CsRb2PO4 (I-42m)
functional: optB88-vdW
electron effective mass m*: 0.45 m_e

FePS (#14)
functional: DFT (r2SCAN)
volume per atom: 13.0 Å3/atom

Ti3Al (#194), -1% isotropic strain within the (11-20) plane
functional: N12
calculated VBM–CBM gap: 0.00 eV
observed: unstrained Ti3Al (P63/mmc): band gap 0 eV (metallic, no gap)

Ti2Sn (P63/mmc), +3% uniaxial strain along [11-20], other dimensions held
functional: PET-MAD-S 1.6 (machine-learned potential)
energy relative to the unstrained structure: 9.850 meV/atom
uniaxial stress (tension positive): 5.530 GPa

MgSc2Sn2 (#127)
functional: optPBE-vdW
density of electronic states g(E) within roughly 0.2 eV on either side of the Fermi level: 0.465 states/eV per atom

RhSn2 (Cmce), -2% uniaxial strain along [100]
functional: DFT (LDA)
calculated VBM–CBM gap: 0.00 eV
observed: unstrained RhSn2 (C16, I4/mcm): band gap 0 eV (a metal, no gap)

AuFeClBr3 (#1)
functional: DFT (r2SCAN)
largest local spin magnetic moment μ_spin: 3.793 μB

H8TiN2F6 (#164), at 1 GPa
functional: DFT (LDA)
volume per atom: 7.2 Å3/atom
observed: H8TiN2F6 (P-3m1) at ambient pressure: volume 8.39 Å³/atom (diffraction)

Al2B3As3Sb2 (#44), +3% [010] uniaxial strain
functional: PET-OMat-S (machine-learned potential)
energy relative to the unstrained structure: 6.536 meV/atom
uniaxial stress (tension positive): 3.526 GPa

PtCuF4 (#12), at the lattice parameters of PtAgF4
functional: WC
density of electronic states g(E) within roughly 0.2 eV on either side of the Fermi level: 1.174 states/eV per atom

Ag2O3 (Fdd2), +2.25% shear strain between [010] and [001]
functional: DFT-PBEsol
energy relative to the unstrained structure: 0.976 meV/atom
tangential stress: 1.124 GPa

Mg6AgGa2 (#189)
functional: MS2
density of electronic states g(E) within roughly 0.2 eV on either side of the Fermi level: 0.371 states/eV per atom

ZnB2GeO6 (R-3)
functional: hybrid DFT (HSE06)
calculated minimum direct band gap: 6.188 eV

La3Si2 (P4/mbm)
functional: N12
volume per atom: 26.2 Å3/atom

TiTaCr (#74)
functional: RPA@r²SCAN
formation energy from the elements: 0.01 eV atom⁻¹

LiC2S2 (C2/m)
functional: DFT (r2SCAN)
remark: doubtful
electron effective mass m*: 0.80 m_e

In2Al3P4Sb (#44), at the lattice parameters of In2Al3As4Sb
functional: DFT (r2SCAN)
bulk modulus B: 49 GPa

SrCuSn (#194)
functional: PET-OMAD-S (machine-learned potential)
elastic modulus C44: 22.55 GPa
Poisson's ratio (Hill): 0.346
vL (polycrystal): 3.281 km/s
transverse wave speed cT in a polycrystalline solid: 1.591 km/s
θD from elastic constants: 179.0 K

AgGaTe2 (#160)
functional: mBEEF
density of electronic states g(E) within roughly 0.4 eV on either side of the Fermi level: 0.236 states/eV per atom

K2CAs2 (#12)
functional: MACE-MPA-0 (machine-learned potential)
formation energy from the elements: 0.01 eV atom⁻¹

MgCa (#221)
functional: GW (G₀W₀@PBE)
calculated VBM–CBM gap: 0.00 eV

HfVMo2N4 (#156)
functional: PET-MAD-S 1.6 (machine-learned potential)
bulk modulus B: 293 GPa

CoPtCu6 (#187)
functional: PET-OMat-S (machine-learned potential)
Hill shear modulus: 49.26 GPa
E_Hill: 133.5 GPa
elastic modulus C11: 227.1 GPa
elastic modulus C12: 133.3 GPa
elastic modulus C13: 100.1 GPa
elastic modulus C33: 254.4 GPa

CsNa2SbSe4 (#121), +0.8% [100] uniaxial strain
functional: MACE-MPA-0 (machine-learned potential)
volume per atom: 35.6 Å3/atom